Experiment gives SiC (4H, P63mc) a density of 3.2 g/cm³. Calculations on SiC (Cm) with r²SCAN yield a lattice constant a of 11.37 Å, a lattice constant b of 3.093 Å, a lattice constant c of 5.071 Å, a density of 3.016 g/cm³, a mean distance to the nearest neighbour of 1.809 Å and a β of the conventional cell of 98.14 °.
With PET-OMAD-S (machine-learned potential), we obtain for Ga2AlNAs2 (I-4m2, No. 119) a volume of 18.4 Å³/atom.
With GGA-PBEsol, we obtain for HgAl5 (P-6m2) a volume of 17.6 Å³/atom.
In the lab, HfN (Fm-3m) shows a shear modulus of 202 GPa (cubic), a Young's modulus of 420 GPa (ceramic, 298 K, stoichiometric, porosity unknown), a C11 of 679 GPa (rock salt) and a C12 of 119 GPa (295 K, neutron scattering). Calculations on rock-salt HfN (Fm-3m) with PBE+SOC yield a density of states within about 0.2 eV of the Fermi level of 0.309 states/eV per atom, a mean Fermi velocity of 10.51 10⁵ m/s, a shear modulus (Hill average) of 155.0 GPa, a Young's modulus (Hill average) of 389.1 GPa, an elastic constant C11 of 575.9 GPa and an elastic constant C12 of 109.2 GPa.
With HSE06@PBE, we obtain for ordered Hg0.2Zn0.8S0.6Se0.4 (Cm, No. 8) (-2% (0001) biaxial strain) a calculated band gap of 1.02 eV.
As measured, TiAl3 (I4/mmm) has a formation enthalpy of -142.3 kJ/mol (γ). With r²SCAN, we obtain for D022 TiAl3 a formation energy of -0.44 eV/atom.
Calculations on ordered TiSi0.5Ge0.5 (Pmmm, No. 47) (uniaxial [100] strain of +1.6%) with GGA-PBEsol yield a volume of 14.9 Å³/atom.
Calculations on ordered In0.75Ga0.25As0.25Sb0.75 (Amm2, No. 38) with PET-MAD-S 1.6 (machine-learned potential) (remark: without LO-TO splitting) yield a highest zone-center phonon of 206 cm-1.
Calculations on HgSiCS (P3m1, No. 156) with GGA-PBEsol yield a volume of 15.7 Å³/atom.
With Stillinger-Weber (force field), we obtain for Cd4ZnSe5 (Imm2) a volume of 26.6 Å³/atom.
Calculations on PtCoGe2 (Pmc21) with GGA-PBE yield a volume of 15.0 Å³/atom.
Experimentally, BaSnS2 (P21/c) has a band gap of 2.4 eV (monoclinic). With GGA-PBEsol, we obtain for BaSnS2 (P21/c) a calculated band gap of 1.61 eV.
Calculations on Al3BSb2As2 (Pmm2, No. 25) with GGA-PBE yield an elastic Debye temperature of 338.8 K.
Experiment gives PtS2 (P-3m1) a volume of 18.26 Å³/atom (diffraction). Calculations on PtS2 (P-3m1) with DFT-LDA yield a volume of 16.5 Å³/atom.
With BLYP, we obtain for Cd4ZnSeS4 (Cm) (+1.2% uniaxial strain along [010]) a volume of 26.5 Å³/atom.
Calculations on Li2MgPb (Fm-3m, No. 225) (lattice fixed to that of Li2CdPb) with r²SCAN yield a density of states within about 0.2 eV of the Fermi level of 0.227 states/eV per atom and a mean Fermi velocity of 8.745 10⁵ m/s.